Computed values

compound	space group	system	experimental value	theory	remark	result
Zn5Ni4Pt	C2/m	-	-	DFT-PBE	-	volume 12.7 Å³/atom
S (sulfur)	Pm-3m	+1.5% strain along [111], no Poisson relaxation	-	DFT-PBE	doubtful: the k-mesh, or the interpolation on it, may be too coarse	energy relative to the unstrained cell 0.286 meV/atom; uniaxial stress, positive in tension 1.249 GPa
TiRuSr2O6	P4/mmm	at 8 GPa	-	vdW-DF-cx	doubtful	spin polarisation near the Fermi level 14.46 %; largest spin moment on one atom 0.244 μB
alpha-CsCl	Pm-3m	+1.5% biaxial strain in the (001) plane	-	AM05	-	energy relative to the unstrained cell 2.060 meV/atom; mean in-plane stress, positive in tension 0.603 GPa
MgTi2O4	Fd-3m	at 2.5 GPa	-	DFT-PBEsol	-	density of states within about 0.4 eV of the Fermi level 0.558 states/eV per atom
Hg3MgGe2Se8	C2	(001) in-plane biaxial strain of -0.8%	-	DFT-PBE	doubtful	hole mass (harmonic mean over directions) 0.234 m_e
HfZrO4 (HZO)	Cmmm	(001) in-plane biaxial strain of +1.5%	-	DFT-PBEsol	-	calculated band gap 3.50 eV
cubic BaTiO3	Pm-3m	+0.75% biaxial strain in the (110) plane	unstrained BaTiO3 (Pm-3m): band gap 3.41 eV (thermal gap from high-temperature equilibrium conductivity (above 600 C), conductivity minimum vs PO2)	GW (G₀W₀@LDA)	-	calculated band gap 3.05 eV
HgCd4Se2Te3	Imm2	-	-	PET-OMat-S+D3(BJ) (machine-learned potential)	-	volume 32.3 Å³/atom
InB7N8	Cmm2	-	-	GFN1-xTB (tight binding)	doubtful: it relaxed to a cell whose proportions differ from the given one's by over 8%	mean electron mass 1.27 m_e
GaIn3P4	P-43m	-3.6% strain along [110], no Poisson relaxation	In0.75Ga0.25P (P63mc): band gap 1.6 eV (nanostructure, 10 K, photoluminescence assigned to band-to-band emission)	PBE0@PBE	-	calculated smallest direct gap 2.338 eV
Al2CuNi	P4/mmm	-	-	DFT-PBEsol	-	energy of formation -0.47 eV/atom